Simulation summary

When Fe3Pt (R-3m, rhombohedral) is calculated with r²SCAN, the magnetisation is 2.04 T and the spin polarisation at Fermi level is -45 %. When Fe0.75Pt0.25 (Pm-3m) is measured, the saturation moment per atom is 2.15 μB.

When BaBi(SeO3)2Cl (Cmc21, orthorhombic) is calculated with r²SCAN shifted to the HSE06 gap, the refractive index at long wavelengths is 2.00, the electronic permittivity is 4.00, the refractive index at 589 nm is 2.05, the birefringence at long wavelengths is 0.071, the birefringence at 589 nm is 0.075 and the Abbe number is 30.